{"compound": "ordered AlSb₀.₂₅P₀.₇₅", "space_group": "#38", "method": "HSE06", "calculated least direct gap [eV]": 1.13, "calculated band gap with spin-orbit coupling [eV]": 0.92}
{"compound": "Li₄Sn₃O₈", "space_group": "#166", "method": "r2SCAN", "calculated least direct gap [eV]": 3.38}
{"compound": "K2NdBr5", "space_group": "Pnma", "method": "HSE06", "remark": "4f levels left out", "calculated least direct gap [eV]": 5.17}
{"compound": "Sc₇TaW₁₂O₄₈", "space_group": "#1", "method": "HSEsol", "calculated least direct gap [eV]": 0.54, "density [g/cm³]": 4.65, "energy above competing phases [meV/atom]": 41}
{"compound": "TiNb₂O₆", "space_group": "#150", "method": "HSE06", "calculated least direct gap [eV]": 0.35}
{"compound": "ordered Mg₀.₅Zn₀.₅Te₀.₅Se₀.₅", "space_group": "#160", "method": "HSE06+D3", "calculated least direct gap [eV]": 2.66, "calculated band gap with spin-orbit coupling [eV]": 2.37, "density [g/cm³]": 4.63, "energy above competing phases [meV/atom]": 73}
{"compound": "Nd2MnGaO6", "space_group": "P21/c", "method": "HSE06", "remark": "4f levels left out", "calculated least direct gap [eV]": 2.75}
{"compound": "PbLaCuS₃", "space_group": "#62", "method": "HSE06", "calculated least direct gap [eV]": 2.33, "calculated band gap with spin-orbit coupling [eV]": 1.79, "experimental value": "PbLaCuS3 (orthorhombic): band gap 1.5 eV (single crystal, approximate value)"}
{"compound": "GaAlSb2", "space_group": "R3m", "method": "HSE06+D3", "calculated least direct gap [eV]": 1.21, "calculated band gap with spin-orbit coupling [eV]": 0.98, "density [g/cm³]": 5.07, "energy above competing phases [meV/atom]": 4}
{"compound": "Bi₂Se₃ (bismuth selenide)", "space_group": "#12", "method": "r2SCAN+rVV10", "calculated least direct gap [eV]": 0.64, "experimental value": "Bi2Se3 (tetradymite, R-3m): band gap 0.27 eV (298 K)"}
{"compound": "X2 phase yttrium orthosilicate", "method": "r2SCAN", "calculated least direct gap [eV]": 5.46, "experimental value": "optical gap 6.69 eV (8 K)"}
{"compound": "Bi₂MgMnO₆", "space_group": "#146", "method": "HSE06", "calculated least direct gap [eV]": 3.01}
{"compound": "Rb₃Mg₂Br₇", "space_group": "#139", "method": "HSE06", "calculated least direct gap [eV]": 4.88}
{"compound": "ilmenite sodium antimonate", "space_group": "#148", "method": "HSE06", "calculated least direct gap [eV]": 4.86, "calculated band gap with spin-orbit coupling [eV]": 4.69, "experimental value": "band gap 3.6 eV (ilmenite)"}
{"compound": "In5As3S3", "space_group": "Pmm2", "method": "HSE06", "calculated least direct gap [eV]": 1.00, "calculated band gap with spin-orbit coupling [eV]": 0.98}
{"compound": "MgZn₂Te₃", "space_group": "#44", "method": "HSE06", "calculated least direct gap [eV]": 2.50, "calculated band gap with spin-orbit coupling [eV]": 2.20}
{"compound": "CdI2-type tin diselenide", "method": "HSE06", "calculated least direct gap [eV]": 1.52, "experimental value": "smallest direct gap 1.62 eV (optical measurement)"}
{"compound": "Cu2BeGeTe4", "space_group": "I-4", "method": "HSE06", "calculated least direct gap [eV]": 0.99, "calculated band gap with spin-orbit coupling [eV]": 0.45}
{"compound": "MgZrN₂", "space_group": "#141", "method": "r2SCANh", "calculated least direct gap [eV]": 1.62, "calculated band gap with spin-orbit coupling [eV]": 1.60, "density [g/cm³]": 5.24}
{"compound": "Ho6WO12", "space_group": "R-3", "method": "HSE06", "remark": "4f levels left out", "calculated least direct gap [eV]": 4.51}
{"compound": "Dy₃Ag₃Bi₄", "space_group": "#220", "method": "HSE06", "remark": "4f levels left out", "calculated least direct gap [eV]": 1.04}
{"compound": "Ni₇GeC₃₂O₃₂", "space_group": "#146", "method": "HSE06", "calculated least direct gap [eV]": 3.56}
{"compound": "In3VO6", "space_group": "R-3", "method": "HSE06", "calculated least direct gap [eV]": 1.76, "density [g/cm³]": 6.62, "energy above competing phases [meV/atom]": 27}
{"compound": "Ba2Y2O5", "space_group": "C2/m", "method": "HSE06", "calculated least direct gap [eV]": 4.52}